HSE06 hybrid DFT predicts that 2H-silver aluminium oxide (+1.12% [11-20]/[0001] shear strain) has a calculated band gap of 2.88 eV. When unstrained AgAlO2 (Pna21) is measured, the band gap is 2.95 eV (powder).
HSE06 hybrid DFT gives RbHS (rubidium bisulfide) [I4/m] (lattice fixed to that of CsHS) a calculated band gap of 4.03 eV.
HSE06 hybrid DFT predicts that ruthenium gold bismuth oxide (RuAuBi$_{2}$O$_{6}$) [R3] (remark: doubtful) has a calculated band gap of 1.37 eV.
HSE06 hybrid DFT predicts that calcium cadmium selenide (Ca$_{2}$CdSe$_{3}$) [Immm] has a calculated band gap of 1.15 eV.
HSE06 hybrid DFT gives strontium cadmium mercury arsenide (Sr$_{4}$CdHgAs$_{4}$) [Cm] a calculated band gap of 0.86 eV.
N12 gives intermetallic W$_{2}$Mo$_{3}$ [I4/mmm] a calculated band gap of 0.00 eV.
optB88-vdW predicts that InAl3P2Bi2 [Amm2] has a calculated band gap of 0.00 eV.
optB88-vdW gives Ti$_{4}$BN$_{3}$ [Pm-3m] a calculated band gap of 0.00 eV.
DD-PBE0 predicts that Cs$_{3}$RbBr$_{3}$I [Amm2] has a calculated band gap of 6.79 eV.
GFN1-xTB (tight binding) predicts that GeSi$_{5}$C$_{6}$ [Pmm2] (lattice fixed to that of SnSi$_{5}$C$_{6}$) has a calculated band gap of 1.99 eV.
r2SCAN meta-GGA predicts that Ga$_{5}$As$_{2}$Sb$_{3}$ [R-3m] has a calculated band gap of 0.00 eV.
r2SCAN+rVV10 predicts that Pb$_{3}$CdSSe$_{3}$ [Imm2] ((001) biaxial strain, ε = +1%) has a calculated band gap of 1.13 eV.
r2SCAN+rVV10 predicts that antiperovskite Li$_{3}$TeH has a calculated band gap of 3.38 eV.
HISS gives indium aluminum phosphide (In$_{2}$Al$_{3}$P$_{5}$) [Imm2] (lattice fixed to that of In$_{2}$Al$_{3}$As$_{5}$) a calculated band gap of 2.50 eV.
HSE06 hybrid DFT predicts that Nb2Co3Rh3 [Fmmm] has a calculated band gap of 0.00 eV.
OFR2 predicts that HfFeIrIn [F-43m] (+1.2% biaxial strain in the (110) plane) has a calculated band gap of 0.00 eV.
HSE06 hybrid DFT gives BeAg2Br4 [I-42m] a calculated band gap of 3.81 eV.
MS-PBEl predicts that gallium aluminum nitride (GaAl$_{7}$N$_{8}$) [Cmmm] ((001) biaxial strain, ε = -2%) has a calculated band gap of 4.12 eV.
optPBE-vdW predicts that C2HgN2 [I-42d] has a calculated band gap of 4.80 eV.
r2SCAN+rVV10 gives Mg$_{2}$Cd$_{3}$S$_{3}$Se$_{2}$ [R3m] ((0001) biaxial strain, ε = +1.5%) a calculated band gap of 1.44 eV.
HSE06 hybrid DFT gives SrSiAsP [I2$_{1}$2$_{1}$2$_{1}$] a calculated band gap of 1.71 eV.
GLLB-SC gives rubidium palladium carbide (Rb$_{2}$PdC$_{2}$) [P-3m1] (lattice fixed to that of K$_{2}$PdC$_{2}$) a calculated band gap of 3.75 eV. Measurements on Rb2PdC2 (P-3m1) find an optical gap of 2.77 eV (at the absorption edge's inflection point, at an unstated temperature, by diffuse reflectance, on a powder).
HISS+SOC gives intermetallic Ag$_{3}$Ga$_{2}$ [P-3m1] a calculated band gap of 0.00 eV.
HSE06 hybrid DFT gives MgCdTeS [Pm] (+1.8% [001]/[010] shear strain) a calculated band gap of 1.89 eV.
HSE06 hybrid DFT gives scandium titanium silicide (ScTiSi) [P4/nmm] a calculated band gap of 0.00 eV.
DD-r2SCANH gives scandium gallium aluminum nitride (ScGaAl$_{2}$N$_{4}$) [R3m] ((0001) biaxial strain, ε = +0.75%) a calculated band gap of 4.32 eV.
r2SCAN meta-GGA predicts that Pd4Ag [R-3m] has a calculated band gap of 0.00 eV.
HSE06 hybrid DFT gives In$_{4}$Ga$_{2}$AlAsSb$_{6}$ [Cm] a calculated band gap of 0.47 eV.
HSE06 hybrid DFT gives intermetallic TaCo$_{2}$Al [Fm-3m] ([110] axis strained uniaxially by -0.75%) a calculated band gap of 0.00 eV.
HISS+SOC predicts that intermetallic Cu$_{6}$MgAl [Fm-3m] (lattice fixed to that of Pt$_{6}$MgAl) has a calculated band gap of 0.00 eV.
r2SCAN+rVV10 gives MgCuO2 [Cmme] a calculated band gap of 0.00 eV.
r2SCAN meta-GGA gives potassium mercury tin selenide (K$_{2}$HgSnSe$_{4}$) [I-42m] ((001) biaxial strain, ε = -1.5%) a calculated band gap of 1.91 eV. Measurements on unstrained K2HgSnSe4 (tetragonal) find a band gap of 2.01 eV.